{"compound": "KNa2N9", "space_group": "C2/m", "method": "DFT-PBEsol", "mean electronic relative permittivity": 2.335, "long-wavelength refractive index (mean over directions)": 1.528}
{"compound": "CdZnSSe", "space_group": "Pmm2", "system": "neutral Zn-site vacancy, 32-atom cell", "method": "DFT-r2SCAN", "remark": "doubtful: the moment doesn't fit the electron count, so bands are partly filled on this k-mesh", "net spin moment of the cell [μB]": 0.524, "largest spin moment on one atom [μB]": 0.054}
{"compound": "(001) anatase HfO2 surface", "system": "5.2 Å film", "method": "HSE06@PBE", "calculated smallest direct gap [eV]": 5.559, "experimental value": "bulk HfO2 (monoclinic, P21/c): smallest direct gap 5.61 eV (powder, 300 K, diffuse reflectance)"}
{"compound": "(100) ZrGeO4 surface", "space_group": "I-4m2", "system": "3.9 Å film", "method": "HSEsol", "electron affinity [eV]": 4.2}
{"compound": "Sn3Ge6Si", "space_group": "Cm", "system": "neutral Sn-site vacancy (site 3 of 3), 30-atom cell, from the pure elements", "method": "vdW-DF-cx", "remark": "doubtful: it includes the strain energy of another functional's geometry", "formation energy [eV]": 1.9}
{"compound": "Hf5ZrCN5", "space_group": "Cm", "method": "DFT-PBEsol", "calculated band gap [eV]": 0.0}
{"compound": "PbCdTe2", "space_group": "R-3m", "system": "(11-20) surface, 8.8 Å film", "method": "DFT-PBEsol", "mean distance to the nearest neighbour [Å]": 2.863, "distance between the film's outermost nuclei [Å]": 7.417, "shortest distance between two atoms [Å]": 2.793}
{"compound": "orthorhombic Ni3Sb", "method": "MACE-MPA-0 (machine-learned potential)", "formation energy [eV/atom]": -0.2, "experimental value": "formation enthalpy -75.3 kJ/mol, or -0.195 eV/atom (δ)"}
{"compound": "HfZrCN", "space_group": "P4/mmm", "method": "optB86b-vdW", "density of states within about 0.4 eV of the Fermi level [states/eV per atom]": 0.229}
{"compound": "In2GaAlP4", "space_group": "P3m1", "system": "neutral Al-on-P antisite defect (next to 1 Al and 3 In), 32-atom cell, from the pure elements", "method": "DFT-PBE", "remark": "doubtful: it includes the strain energy of another functional's geometry", "formation energy [eV]": 2.9}
{"compound": "TiMoS2Se2", "space_group": "P3m1", "system": "neutral Se-on-Mo antisite defect, 24-atom cell", "method": "rVV10", "mean outward shift of the defect site's first shell of neighbours [Å]": 0.122, "largest shift of a host atom [Å]": 0.220}
{"compound": "TiCo2Al", "space_group": "P4/mmm", "system": "(110) surface, 8.3 Å film", "method": "DFT-PBE", "work function [eV]": 4.5}
{"compound": "PtS2", "space_group": "P-3m1", "system": "nanosheet, 1 layer", "method": "rev-vdW-DF2", "electron effective mass [m_e]": 0.39}
{"compound": "TaNbTe8", "space_group": "P422", "method": "PET-OMat-S (machine-learned potential)", "formation energy [eV/atom]": -0.3}
{"compound": "Mg2Cd3O5", "space_group": "C2/m", "system": "neutral O vacancy (next to 2 Cd and 4 Mg), 30-atom cell", "method": "HSE06@PBE", "calculated widest gap near the Fermi level [eV]": 1.730, "calculated gap between filled and empty levels [eV]": 1.730}
{"compound": "(11-20) Hf2CH surface", "space_group": "R-3m", "system": "8.2 Å film", "method": "DFT-PBEsol", "distance between the film's outermost nuclei [Å]": 6.527, "shortest distance between two atoms [Å]": 2.103}